Computed values

N2NaRe [P63/mmc], non-spin-polarized
functional: DFT-r2SCAN
mean atomic volume: 10.4 Å^3/atom

Fr4S5Sn2 [Cm]
functional: DFT-r2SCAN
mean atomic volume: 41.2 Å^3/atom

Ba(OH)Cl·2H2O [P4/nmm]
functional: DFT-r2SCAN
mean atomic volume: 11.8 Å^3/atom

Mn2FeO6 [P3]
functional: r²SCAN+U
mean atomic volume: 9.3 Å^3/atom

CoK2O4Ti [C2/m]
functional: r²SCAN+U
mean atomic volume: 12.5 Å^3/atom

La2O2Te [I4/mmm]
functional: DFT-PBE
mean atomic volume: 22.6 Å^3/atom
measured: volume 22.13 Å³/atom (diffraction)

GaLi3P2 [Cmce]
functional: r²SCAN+rVV10
mean atomic volume: 16.2 Å^3/atom

Al3Ga2Li5O10 [R3m]
functional: DFT-r2SCAN
mean atomic volume: 8.4 Å^3/atom

Li3N3ReSr [R-3]
functional: DFT-r2SCAN
mean atomic volume: 12.1 Å^3/atom

AgF6KNi2 [Fm-3m]
functional: DFT-PBE
mean atomic volume: 13.1 Å^3/atom

Co12P7 [P-6]
functional: DFT-r2SCAN
mean atomic volume: 10.6 Å^3/atom

S6TiZr [Pm]
functional: vdW-DF-cx
mean atomic volume: 19.3 Å^3/atom